Computed values

At the r2SCAN+rVV10 level, marcasite-type ruthenium diantimonide shows a volume per atom of 21.3 Å^3/atom. As measured, RuSb2 (Pnnm) has a volume of 21.05 Å³/atom (diffraction).

At the OFR2 level, C54 titanium disilicide shows a volume per atom of 13.9 Å^3/atom. Experimentally, it has a volume of 14.14 Å³/atom (diffraction).

According to AM05, tetradymite-type Sb2Te2Se has a cell parameter a of 4.186 angstrom and a lattice parameter c of 30.193 angstrom. As measured, Sb2Te2Se (R-3m) has a = 4.178, c = 29.896 Å (rhombohedral tetradymite, 300 K, hexagonal setting, powder XRD).

At the PBE0 level, NaMgF3 [Pnma] shows a theoretical Eg of 10.02 eV.

According to revPBE, Ni2TaAl [Fm-3m] has a volume per atom of 13.6 Å^3/atom.

According to rVV10, CdCs2Ge3Se8 [P212121, #19] has a cell parameter a of 7.789 angstrom, a cell length b of 12.528 angstrom and a lattice parameter c of 18.173 angstrom. When CdCs2Ge3Se8 (P212121) is measured, a = 7.705, b = 12.682, c = 17.821 Å (293 K, diffraction, on the paper's own axes).

At the PBE+D3 level, Ga2BaSi2O8 [C2/c, #15] shows a low-frequency dielectric constant of 8.4. Experiment gives Ga2BaSi2O8 (phase not stated) a static permittivity of 7.6 (ceramic, at microwave frequency).

According to vdW-DF-cx, rock-salt cerium monosulfide has a volume per atom of 22.2 Å^3/atom. As measured, CeS (Fm-3m) has a volume of 24.11 Å³/atom (diffraction).

At the PBEsol level, γ-copper(I) chloride shows a formation energy of -0.41 eV per atom. In the lab, it shows a formation enthalpy of -134.7 kJ/mol (zincblende, 298 K).

At the LAK level, 211 MAX phase chromium aluminum carbide shows a formation energy of 0.00 eV per atom.

According to revPBE, NiLu [Pnma, #62] has a volume per atom of 19.4 Å^3/atom.

According to PBE+D3, lanthanum ferrite perovskite [Pnma, #62] has a formation energy of -2.47 eV per atom. Measurements on it find a formation enthalpy of -1351 kJ/mol (compiled experimental thermochemistry).

According to AM05, reedmergnerite (NaSi3BO8) has an isotropic modulus of rigidity of 45.5 GPa, an E_iso of 111 GPa, a Poisson's ratio of a randomly oriented polycrystal of 0.218, a second-order elastic constant C11 of 208 GPa, a second-order elastic constant C12 of 9.0 GPa and a second-order elastic constant C13 of 44.5 GPa.

According to r2SCAN0, rock-salt lithium hydride has a formation energy of -0.50 eV per atom. Experimentally, it has a formation enthalpy of -91 kJ/mol (300 K, NIST-JANAF thermochemical tables).

At the HSE06 level, alpha-TeO2 [P41212] shows a volume per atom of 15.4 Å^3/atom. When TeO2 (P41212) is measured, the volume is 14.66 Å³/atom (diffraction).

At the HSE06+D3 level, CrSb2 [Pnnm] (remark: D3 may have made this false) shows a cell parameter a of 6.042 angstrom, a cell length b of 6.848 angstrom and a lattice parameter c of 3.211 angstrom. Experiment gives CrSb2 (Pnnm) a = 6.034, b = 6.866, c = 3.266 Å (polycrystal, X-ray diffraction, on the paper's own axes).